Calculations on trigonal Al₃PAs₂ in No. 156 (on the lattice of Ga3PAs2) with GFN1-xTB (tight binding) yield a VRH shear modulus G of 27.59 GPa, an E_VRH of 68.02 GPa, a single-crystal elastic constant C11 of 84.54 GPa, a single-crystal elastic constant C12 of 25.28 GPa, a single-crystal elastic constant C13 of 18.58 GPa and a single-crystal elastic constant C33 of 88.21 GPa.
Calculations on tetragonal NaAgCl₂ in No. 123 with SevenNet-l3i5 (machine-learned potential) yield an atomic volume of 22.5 Å³/atom.
Calculations on orthorhombic PZO in No. 38 (-2% biaxial strain in the (001) plane) with DFT (PBE) yield a direction-averaged hole mass mh (harmonic mean) of 0.600 m₀, an energy difference ΔE with respect to the unstrained lattice of 10.00 meV per atom and an average in-plane stress (tensile positive) of -5.225 GPa.
Calculations on a sheet of VSSe (-0.5% biaxial strain in its plane) with PBE+U (remark: doubtful) yield a conduction band minimum below the vacuum level of 6.21 eV.
With PBEsol+SOC, we obtain for L12 scandium trialuminide (on the lattice of ScGa3) a DOS within ~0.2 eV of EF of 0.308 states/eV per atom.
Calculations on WMo3N2 in Imm2 with DFT (PBEsol) yield a distance from tungsten to the furthest atom in its first coordination sphere of 2.105 Å.
Calculations on HfZrTaNb2N5 in Imm2 (+2.4% shear strain between [001] and [100]) with r2SCAN meta-GGA yield a DOS within ~0.2 eV of EF of 0.363 states/eV per atom, an energy difference ΔE with respect to the unstrained lattice of 4.298 meV per atom and a shearing stress of 5.038 GPa.
In experiments on CdTe (zincblende, F-43m), the bulk modulus is 42 GPa (powder, high-pressure XRD). With DFT (PBEsol), we obtain for hexagonal cadmium telluride a bulk elastic modulus of 42 GPa.
With DFT-LDA, we obtain for tetragonal Pt₂Ni₂GeSi₃ in No. 99 (+1% biaxial strain in the (001) plane) a DOS within ~0.2 eV of EF of 0.277 states/eV per atom.
With DFT (PBEsol), we obtain for monoclinic Fe3Se4 in C2/m (no spin) (remark: doubtful: it includes the strain energy of another functional's geometry) an E − EFM (reference started ferromagnetic) of -10.95 meV per Fe atom.
Calculations on orthorhombic CoCuAl in No. 74 with EAM (force field) yield an atomic volume of 13.7 Å³/atom.
Calculations on NbVN2 in Pmm2 (+0.8% biaxial strain in the (001) plane) with DFT (PBE) yield a DOS within ~0.2 eV of EF of 0.132 states/eV per atom, an energy difference ΔE with respect to the unstrained lattice of 2.743 meV per atom and an average in-plane stress (tensile positive) of 5.543 GPa.
Calculations on monoclinic MnFe₂Ni₃ in No. 10 with MEAM (force field) yield a bulk elastic modulus of 172 GPa.
Calculations on CsCl-type ruthenium aluminide (-0.75% biaxial strain in the (111) plane) with PET-MAD-S 1.6 (machine-learned potential) (remark: without LO-TO splitting) yield a maximum zone-center phonon frequency (no LO-TO splitting) of 333 cm-1.
With DFT (PBE), we obtain for rhombohedral InGaPAs in No. 160 an atomic volume of 25.1 Å³/atom.
Calculations on GaAlN2 in Pmn21 with PBEsol+D3 yield an atomic volume of 11.1 Å³/atom.
Calculations on rhombohedral SnPbSi₆ in No. 160 (on the lattice of SnGeSi6) with DFT (PBEsol) yield a DOS within ~0.2 eV of EF of 0.080 states/eV per atom.
With SevenNet-0 (machine-learned potential), we obtain for rhombohedral Nb₂CN in No. 166 (+1% biaxial strain in the (10-10) plane) an energy difference ΔE with respect to the unstrained lattice of 2.674 meV per atom and an average in-plane stress (tensile positive) of 3.770 GPa.
With DFT (PBEsol), we obtain for hexagonal tungsten trisulfide in No. 191 a DOS within ~0.4 eV of EF of 0.518 states/eV per atom.
With DFT (PBE), we obtain for rhombohedral Co₃NiSi₈ in No. 166 (at 20 GPa) a relative volume change of -8.844 %.
Calculations on Hf3Nb3CN5 in P4mm with PET-OMat-S (machine-learned potential) yield a single-crystal elastic constant C11 of 445.1 GPa, a single-crystal elastic constant C12 of 238.9 GPa, a single-crystal elastic constant C13 of 135.6 GPa, a single-crystal elastic constant C33 of 500.0 GPa and a single-crystal elastic constant C44 of -10.93 GPa.
Experiment gives CuMnO2 (C2/m) at ambient pressure a volume of 11.38 Å³/atom (diffraction). With DFT (PBE), we obtain for tetragonal CuMnO₂ in No. 123 (at 1.5 GPa) an atomic volume of 10.4 Å³/atom.
Calculations on a sheet of Hg2Ga2SSe3 with r2SCAN meta-GGA yield a DOS within ~0.2 eV of EF of 0.512 states/eV per atom.
Calculations on monoclinic In₂GaSb₃ in No. 6 (-3% uniaxial strain along [001]) with DFT (PBE) yield an energy difference ΔE with respect to the unstrained lattice of 6.218 meV per atom and a uniaxial stress (tension positive) of -1.797 GPa.
With MACE-MPA-0 (machine-learned potential), we obtain for orthorhombic indium arsenate in No. 65 a bulk elastic modulus of 169 GPa.
With DFT (PBE), we obtain for Ni4GeSi3 in R3 an atomic volume of 12.0 Å³/atom.
With PET-OMAD-S (machine-learned potential), we obtain for orthorhombic Ga₂AlAs₂Sb in No. 44 (-2.25% uniaxial strain along [100]) (remark: without LO-TO splitting) a maximum zone-center phonon frequency (no LO-TO splitting) of 356 cm-1.
Calculations on cubic RuSi₂ in No. 225 with AM05 yield a DOS within ~0.2 eV of EF of 0.735 states/eV per atom and a mean Fermi velocity ⟨vF⟩ of 5.654 10⁵ m/s.
Calculations on InAl4Sb5 in R3m with DFT (PBEsol) yield a direction-averaged hole mass mh (harmonic mean) of 0.158 m₀.
With PW91, we obtain for Au in Fm-3m a DOS within ~0.2 eV of EF of 0.293 states/eV per atom and a mean Fermi velocity ⟨vF⟩ of 13.30 10⁵ m/s.
With PET-OMat-S (machine-learned potential), we obtain for Ge3Sn in Fm-3m an enthalpy of formation of 0.29 eV/atom.
Calculations on B2 TiOs in No. 221 with TPSS yield a DOS within ~0.2 eV of EF of 0.183 states/eV per atom and a mean Fermi velocity ⟨vF⟩ of 7.340 10⁵ m/s.